Simulation summary

With hybrid DFT (HSE06), we obtain for Ga2O3 (Pbcn) a heat of formation of -1.9 eV per atom. As measured, Ga2O3 (C2/m) has a formation enthalpy of -1091 kJ/mol.

Calculations on Cr2Nb2C3 (R-3m, rhombohedral) with r²SCAN+rVV10 yield a heat of formation of -0.4 eV per atom.

Calculations on Zr2ZnAs (P21/m) with DFT (r2SCAN) yield a heat of formation of -0.9 eV per atom.

Calculations on DyRhCu (Imma) with DFT (r2SCAN) yield a heat of formation of -0.6 eV per atom.

Calculations on Ni3Ga7 (Im-3m) with DFT (r2SCAN) yield a heat of formation of -0.3 eV per atom.

With r²SCANh, we obtain for Pb16HfTi7O32 (Cm) (no spin) a heat of formation of -2.1 eV per atom.

Calculations on Ta3Ti3N (Fd-3m, cubic) with DFT (r2SCAN) yield a heat of formation of -0.3 eV per atom.

Calculations on CuY (Pm-3m, cubic) with DFT (r2SCAN) yield a heat of formation of -0.2 eV per atom. In the lab, it shows a formation enthalpy of -39 kJ/mol.